Calculated properties

Compound & Symmetry & System & experimental value & Theory & Remark & Result \\
\hline
Sc$_{2}$Ru$_{3}$Pt & R-3m & - & - & r²SCAN & - & electronic DOS in a window of about ±0.2 eV centered on the Fermi energy 0.637 states/eV per atom \\
MgLaAu2Zn2 & P-3m1 & - & - & HSE06 & without LO-TO splitting & highest-frequency Γ mode without LO–TO splitting 207 cm⁻¹ \\
ordered Ba$_{0.8}$Ca$_{0.2}$Te & I4/mmm & - & - & r²SCAN+SOC & doubtful & electron effective mass 0.39 m_e \\
trigonal AgC$_{2}$N$_{3}$ & P3$_{1}$21 & +3% [1-100] uniaxial strain & unstrained AgC2N3 (Pnma): volume = 14.53 Å³/atom (diffraction) & r²SCAN & doubtful: two programs disagree under PBEsol & cell volume per atom 14.5 Å3/atom \\
ordered SnS0.25Se0.25Te0.5 & R3m & - & - & HSE06 & - & calculated E$_{gap}$ 0.38 eV \\
zinc-blende InSb & F-43m & - & band gap = 0.18 eV (sphalerite, at Γ) & PBEsol+D3(BJ) & - & calculated E$_{gap}$ 0.00 eV \\
Sr$_{3}$PtO$_{4}$ & I4/mmm & - & - & HSE06 & - & ΔE$_{f}$ -2.18 eV atom⁻¹ \\
Sn$_{2}$SiSe$_{6}$ & R-3 & - & - & HSE06+D3(BJ) & - & calculated E$_{gap}$ 1.05 eV \\
Cu2InGaTe4 & I-42m & +0.5% biaxial strain in the (001) plane & Cu2InGaTe4 (alloy, I-42d): band gap = 1.27 eV (film, optical absorption) & r²SCAN+D3(BJ)-ATM+SOC & doubtful: the gap is so narrow that the bands may be crossed or inverted & calculated E$_{gap}$ 0.13 eV \\
SrCo$_{3}$Al$_{2}$ & P6/mmm & - & - & vdW-DF & - & electronic DOS in a window of about ±0.4 eV centered on the Fermi energy 1.153 states/eV per atom; near-E$_{F}$ spin polarization -52.71 %; maximum local spin moment 0.724 μ_B \\
Ni2As2O7 & C2/m & at 15 GPa & - & r²SCAN & - & net magnetic moment μ 0.36 μB per atom \\
B1 SrO & - & - & volume = 17.19 Å³/atom (298 K, diffraction) & AFQMC & - & cell volume per atom 17.1 Å3/atom \\
CaMnF$_{6}$ & R-3m & - & - & PET-OMat-S (machine-learned potential) & without LO-TO splitting & highest-frequency Γ mode without LO–TO splitting 590 cm⁻¹ \\
Ni$_{3}$S & Cmcm & - & - & PBEsol+DMFT & - & maximum dynamically screened moment of a d shell in the paramagnetic state 0.199 μ_B; largest instantaneous d-electron local moment 0.999 μ_B; quasiparticle mass enhancement 1.769 \\
Ag$_{2}$HgGeS$_{4}$ & I-4 & - & - & MACE-MPA-0 (machine-learned potential) & - & C$_{44}$ 21.46 GPa; isotropic Poisson ratio (VRH) 0.372; longitudinal sound velocity v$_{l}$ (polycrystalline) 3.572 km/s; polycrystalline transverse sound velocity 1.613 km/s; Debye temperature from elastic constants 187.9 K \\
MgCaNi$_{2}$P$_{2}$ & P-3m1 & - & - & HSE06 & - & electronic DOS in a window of about ±0.2 eV centered on the Fermi energy 0.296 states/eV per atom \\